First-principles data

When MnPt3 (Pm-3m) at ambient pressure is measured, the saturation moment per atom is 1.01 μB.
Task: estimate the DFT-r2SCAN result for Cu3Au-type MnPt3 (at 3 GPa).
Answer: magnetic moment 1.15 Bohr magnetons per atom